First-principles data

MoSSe (P-6m2), +4.5% shear deformation between [1-100] and [0001] / GGA-PBE / calculated minimum vertical band gap 0.774 eV
Ni4SrBa3F16 (Cm) / r2SCAN meta-GGA / highest spin moment of any atom 1.760 Bohr magnetons
2H-copper gallium oxide / GW (G0W0@PBEsol) / calculated minimum vertical band gap 2.979 eV; vs lab value: CuGaO2 (Pna21): band gap = 1.47 eV (powder, diffuse reflectance absorption edge)
Zr2HfN3 (P-3m1) / GGA-PBEsol / mean atomic volume 11.6 Å^3/atom
ZrGeO4 (zirconium germanate) (I-4m2), (110) biaxial strain, ε = +1.5% / DFT-LDA / strain energy 3.729 meV/atom / average in-plane normal stress (+ tensile, − compressive) 3.341 GPa
WHfO5 (I4mm) / LDA+U (remark: doubtful) / reciprocal of the direction-averaged inverse hole effective mass 1.544 mₑ
TeSe5 (C2) / GGA-PBE / mean atomic volume 29.8 Å^3/atom
SnHfGe2O8 (Cm) / MACE-MPA-0 (machine-learned potential) (remark: without LO-TO splitting) / maximum zone-center phonon frequency (no LO-TO splitting) 734 cm^-1
Ti3WO8 (Cm), (001) biaxial strain, ε = -0.8% / GGA-PBEsol / mean atomic volume 11.2 Å^3/atom
PbSnBa2O6 (P4/mmm), (100) biaxial strain, ε = -2% / GGA-PBEsol / strain energy 11.67 meV/atom / average in-plane normal stress (+ tensile, − compressive) -6.403 GPa
Zn2Mg3O5 (C2/m) / GGA-PBEsol / shortest O nearest-neighbour distance 2.089 angstrom / maximum first-shell bond length around oxygen 2.137 angstrom
Sr2NCl (strontium nitride chloride) (R-3m), (0001) biaxial strain, ε = -2% / PBE+D3(BJ) / calculated bandgap energy 1.82 eV
ZnCdMg2O4 (C2/m) / GGA-PBEsol (remark: without LO-TO splitting) / maximum zone-center phonon frequency (no LO-TO splitting) 538 cm^-1
MoTa (Cmmm) / DFT-LDA / density of states within about 0.2 eV of the Fermi energy 0.714 states/eV per atom / avg. Fermi velocity vF 6.574 10⁵ m/s
MgHgTe10 (C2/m), at 1 GPa / GGA-PBEsol / a 10.79 angstrom / b 7.889 angstrom / lattice constant c 8.877 angstrom / crystal density 6.827 g cm⁻³ / average nearest-neighbor distance 2.824 angstrom / shortest Mg nearest-neighbour distance 2.940 angstrom
CdCl2 (cadmium chloride) (R-3m), +4.5% shear deformation between [1-100] and [0001] / PBEsol+D3(BJ) / frequency of the lowest Γ-point optical mode (negative values denote imaginary frequencies) 132.9 cm^-1
Cd6S5Te (P3m1), (0001) biaxial strain, ε = -2.25% / GGA-PBEsol / a 4.099 angstrom / lattice constant c 21.08 angstrom / crystal density 5.210 g cm⁻³ / average nearest-neighbor distance 2.531 angstrom / shortest Cd nearest-neighbour distance 2.486 angstrom / maximum first-shell bond length around cadmium 2.797 angstrom
Mn2CsB2 (I4/mmm) / MACE-MPA-0 (machine-learned potential) / mean atomic volume 19.2 Å^3/atom
Ti8CN3 (C222) / r2SCAN meta-GGA / mean atomic volume 12.8 Å^3/atom
fluorite cadmium fluoride (Fm-3m), pressurized to 4 GPa / r2SCAN meta-GGA / calculated minimum vertical band gap 4.306 eV; vs lab value: CdF2 (Fm-3m) at ambient pressure: smallest direct gap = 8.4 eV
AlIn3P4 (P-4m2) / PET-OMAD-S+D3(BJ) (machine-learned potential) / elastic stiffness constant C44 43.77 GPa / Poisson's ratio νH in the Hill approximation 0.309 / calculated Vickers hardness (empirical relation) 4.892 GPa / isotropic aggregate VP 5.163 km s⁻¹ / polycrystalline shear wave velocity 2.715 km s⁻¹ / Debye temperature from elastic constants 316.1 K
LaAgOS (lanthanum silver oxysulfide) (P4/nmm) / HSE06@PBE / calculated bandgap energy 2.51 eV
WTl8SSe6 (P3m1) / DFT-LDA (remark: doubtful: it includes the strain energy of another functional's geometry) / heat of formation 0.12 eV per atom
AlGa2InO6 (Cm), (010) biaxial strain, ε = +1.5% / GGA-PBEsol / mean atomic volume 11.3 Å^3/atom
PtMg2 (P6222), (10-10) biaxial strain, ε = -2% / PET-OMat-S (machine-learned potential) / strain energy 7.460 meV/atom / average in-plane normal stress (+ tensile, − compressive) -3.201 GPa
SnEuN2 (P3m1), (0001) biaxial strain, ε = +1.6% / r2SCAN meta-GGA (remark: doubtful) / spin polarization ratio near the Fermi energy 80.76 %
InMn3C (Pm-3m), in the ferromagnetic phase / PW91 (remark: doubtful: it includes the strain energy of another functional's geometry) / heat of formation 0.02 eV per atom
Zr3SiO8 (P-43m), under uniaxial strain of +3.6% in the [110] direction / GLLB-SC (remark: doubtful) / reciprocal of the direction-averaged inverse hole effective mass 3.923 mₑ
La2BeSb2Te (P-6m2) / PET-OMat-S (machine-learned potential) / mean atomic volume 39.0 Å^3/atom
NbScBa2O6 (Pmm2) / rev-vdW-DF2 / electron effective mass 0.92 mₑ
SiO2 (silica) (P6222) / BKS (force field) / total energy with respect to the P6322 structure -71.81 meV/atom
Li3Au (Fm-3m) / GGA-PBE / calculated bandgap energy 0.00 eV